Calculated properties

| compound | space group | system | method | remark | calculated VBM–CBM gap [eV] | observed |
|---|---|---|---|---|---|---|
| Cr5GaV6 | Immm | - | DFT-HSE06 | - | 0.0 | - |
| Mo3WO12 | Cm | - | DFT-HSE06 | - | 3.0 | - |
| NbP2 | C2/m | biaxial ε∥ = +1%, (001) plane | HSE03 | doubtful: the cell isn't fully relaxed | 0.0 | - |
| Co4Al3Ge | Pmmm | -2% uniaxial strain along [001] | TASK | - | 0.0 | - |
| BaCaTi2O6 | P4/mmm | - | LC-ωPBE | - | 8.5 | - |
| Ag2MgSe4Zr | I-4 | - | DFT-PBEsol | - | 1.5 | - |
| ordered Si0.5Sn0.5 | Cm | biaxially strained by -1.5% in the (001) plane, cell otherwise fixed | DFT-PBEsol | - | 0.0 | - |
| As5In7Sb2 | R3m | - | WC | - | 0.0 | - |
| O10Sn3Sr4 | I4/mmm | biaxial ε∥ = +0.8%, (100) plane | DFT-HSE06 | - | 3.4 | - |
| vacancy-ordered double perovskite Cl6PtRb2 | - | biaxial ε∥ = +0.5%, (001) plane | DFT-r2SCAN | - | 2.1 | - |
| AlCsS2 | C2/c | - | DFT-r2SCAN | - | 4.1 | - |
| C16H4Br4N4 | P-1 | +1.2% biaxial strain in the (100) plane | rVV10 | - | 1.5 | - |
| MoS2 | P-6m2 | - | rev-vdW-DF2 | - | 0.9 | - |
| Au6Sn2Bi3Sb | Amm2 | - | HSE12 | - | 0.0 | - |
| RuTa | P4/mmm | biaxial ε∥ = -1%, (100) plane | DFT-r2SCAN | - | 0.0 | - |
| C18H10Cl2O2S2 | P-1 | +1.5% uniaxial strain along [100], other dimensions held | HSE06+D3 | - | 2.1 | unstrained C18H10Cl2O2S2 (P-1): optical gap = 2.08 eV (295 K, optical spectroscopy) |
| Zr2MoGe2 | P4/mbm | +2% biaxial strain in the (100) plane | WC | - | 0.0 | - |
| AuMg4PtRh2 | R-3m | biaxially strained by +1% in the (0001) plane, cell otherwise fixed | DFT-r2SCAN | - | 0.0 | - |
| pyrite-type PdSe2 | - | +1% uniaxial strain parallel to [010] | DFT-PBEsol | - | 0.0 | PdSe2 (orthorhombic, Pbca): band gap = 0.4 eV (polycrystal, thermal gap, p-type) |
| C3H6N8 | P-1 | biaxially strained by +2% in the (001) plane, cell otherwise fixed | HSE06+D3(BJ) | - | 5.4 | - |
| Mn4CoPtNi4 | P4/m | +2% biaxial strain in the (001) plane | DFT-HSE06 | not the ground state | 0.0 | - |
| GaI3Na2 | C2/c | - | SCAN | - | 3.0 | - |
| Al2BaO6Zr | R32 | in the unit cell of BaAl2TiO6 | B3PW91 | - | 4.8 | - |
| AgBaBiSr | F-43m | biaxial ε∥ = -2%, (111) plane | DFT-HSE06 | doubtful: the gap is so narrow that the bands may be crossed or inverted | 0.0 | - |